First-principles data

DFT (PBE) predicts that Sb2FeGaO6 (R3) (-1% biaxial strain in the (0001) plane) has a net magnetization of 0.50 Bohr magnetons per atom.
DFT (PBEsol) gives siderite (FeCO3) (R-3c) (+1.6% biaxial strain in the (0001) plane) a net magnetization of 0.80 Bohr magnetons per atom.
r2SCAN meta-GGA predicts that the Mo-Co compound MoCo (R-3m, #166) has a net magnetization of 0.00 Bohr magnetons per atom.
LDA (VWN) gives the Ag-Cu-Co-In compound AgCuCoIn (F-43m, #216) (at a pressure of 10 GPa) a net magnetization of 0.09 Bohr magnetons per atom.
HSE06 hybrid DFT predicts that lithium chromium sulfide (LiCrS2) (C2/m, #12) has a net magnetization of 0.00 Bohr magnetons per atom.
DFT (PBEsol) predicts that the Nb-W-Co-Cu compound Nb3W3Co6Cu (Cm, #8) has a net magnetization of 0.01 Bohr magnetons per atom.
DFT (PBE) predicts that the Fe-Ni compound Fe5Ni (R-3m, #166) (biaxially strained by +0.8% in the (11-20) plane) has a net magnetization of 2.30 Bohr magnetons per atom.
DFT (PBEsol) gives the Co-Fe compound Co3Fe (Pm-3m, #221) a net magnetization of 1.78 Bohr magnetons per atom.
DFT (PBE) gives manganese arsenide (P6_3/mmc, #194) a net magnetization of 1.30 Bohr magnetons per atom. As measured, it has a saturation moment per atom of 1.7 μB (NiAs type, 0 K).
PW91 gives a sheet of V2Te3S a net magnetization of 0.29 Bohr magnetons per atom.
DFT (PBE) predicts that LiMnAs (P4/nmm) has a net magnetization of 0.00 Bohr magnetons per atom.
DFT (PBE) predicts that the Y-Co-Sn compound Y3Co8Sn4 (P6_3mc, #186) has a net magnetization of 0.49 Bohr magnetons per atom. Measurements on it find a saturation moment per atom of 0.1693 μB (polycrystal, 2 K, isothermal magnetisation).